First-principles data

With PET-OMAD-S+D3(BJ) (machine-learned potential), we obtain for MoSTe in P-3m1 (+3% biaxial strain in the (0001) plane) a volume per atom of 20.2 Å³ per atom.

With EAM (force field), we obtain for W4Cu3 in Fmm2, #42 (remark: doubtful: it relaxed to a cell whose proportions differ from the given one's by over 8%) a volume per atom of 15.0 Å³ per atom.

With DFT (PBE), we obtain for Ho2Ni2Sn in P4/mbm, #127 a volume per atom of 19.5 Å³ per atom.

Experimentally, Sc3InN (Pm-3m) has a volume of 17.60 Å³/atom (diffraction). Calculations on antiperovskite Sc3InN in Pm-3m with SevenNet-l3i5 (machine-learned potential) yield a volume per atom of 17.9 Å³ per atom.

With DFT (r2SCAN), we obtain for inverse Heusler Mn2CoAl in F-43m, #216 (under biaxial strain of +2.4% in the (001) plane) (remark: doubtful) a volume per atom of 13.2 Å³ per atom.

With MACE-MPA-0 (machine-learned potential), we obtain for Sr3Ru2O5Br2 in I4/mmm, #139 a volume per atom of 17.7 Å³ per atom.

With PBE+U, we obtain for RbMnSn3O8 in Cm, #8 a volume per atom of 13.9 Å³ per atom.

Calculations on TaTiN2 in Cm (Imm2 order with 62% unlike pairs) with DFT (PBE) yield a volume per atom of 10.4 Å³ per atom.

Measurements on LiCl (Fm-3m) find a volume of 17.00 Å³/atom (diffraction). With DFT (PBEsol), we obtain for rocksalt lithium chloride a volume per atom of 16.2 Å³ per atom.

Calculations on TiNbCuAl5 in P4/mmm, #123 with PET-MAD-S 1.6 (machine-learned potential) yield a volume per atom of 15.3 Å³ per atom.

Calculations on WMo3 in P2/m (-1.2% uniaxial strain along [001]) with SevenNet-l3i5 (machine-learned potential) yield a volume per atom of 16.0 Å³ per atom.

With DFT (PBEsol), we obtain for Ba2FeTaO6 (barium iron tantalate) in P4/mmm, #123 (at 12 GPa) a volume per atom of 12.1 Å³ per atom.

Calculations on SrInGe in Pnma, #62 (ε_[100] = +3%, uniaxial) with DFT (PBEsol) yield a volume per atom of 26.6 Å³ per atom.

Calculations on CdZn3Te4 in P-43m, #215 with MACE-MPA-0+D3(BJ) (machine-learned potential) yield a volume per atom of 30.2 Å³ per atom.

With DFT (PBE), we obtain for K2PtC2 in P-3m1, #164 (under biaxial strain of +1% in the (0001) plane) a volume per atom of 24.8 Å³ per atom.

Calculations on Sc3InN4 in I4/mmm, #139 with DFT (PBE) yield a volume per atom of 11.9 Å³ per atom.

Measurements on unstrained SiC (R3m) find a volume of 10.35 Å³/atom (diffraction). Calculations on 4H-carborundum (under biaxial strain of +1.5% in the (0001) plane) with revPBE yield a volume per atom of 11.0 Å³ per atom.

With DFT (PBEsol), we obtain for Rb2KTaO8 in I-42m a volume per atom of 16.0 Å³ per atom.

Experiment gives unstrained Ir (Fm-3m) a volume of 14.15 Å³/atom (diffraction). Calculations on face-centered cubic iridium (under biaxial strain of -0.75% in the (111) plane) with MEAM (force field) yield a volume per atom of 14.0 Å³ per atom.

With MACE-MPA-0 (machine-learned potential), we obtain for TaNiSi2 in I4/mmm, #139 a volume per atom of 13.5 Å³ per atom.

With revPBE, we obtain for NiAuSi4 in P4/mmm, #123 (at 6 GPa) a volume per atom of 15.4 Å³ per atom.

With SevenNet-l3i5+D3(BJ) (machine-learned potential), we obtain for InCuGa2O4 in P-6m2, #187 a volume per atom of 12.0 Å³ per atom.

With optB88-vdW, we obtain for InB5N5Sb in P3m1 a volume per atom of 9.4 Å³ per atom.

With PBE+U, we obtain for ZrTaF6 in Fm-3m, #225 a volume per atom of 18.1 Å³ per atom.